First-principles data

1. SnGeSi2O8 (P2/m): GGA-PBEsol volume per atom 9.3 A^3/atom
2. ScTiMo4 (F-43m): optB88-vdW volume per atom 17.4 A^3/atom
3. 8H-carborundum, at 2 GPa: MEAM (force field) volume per atom 10.3 A^3/atom; vs experimental value: SiC (8-layer polytype, P63mc) at ambient pressure: volume 10.34 Å³/atom (diffraction)
4. La2Ni3Sn (P-6m2): DFT-LDA volume per atom 20.4 A^3/atom
5. Sn3Si5GeC3 (Cm): HSE06 hybrid DFT volume per atom 18.1 A^3/atom
6. PtNiIrAl3 (P4mm): r2SCAN meta-GGA volume per atom 13.2 A^3/atom
7. ordered Al0.5Ga0.5N (P-4m2), 4 + 4 superlattice: GGA-PBEsol volume per atom 10.9 A^3/atom
8. Ta4NbMo2 (Cmmm): HSE12 volume per atom 17.7 A^3/atom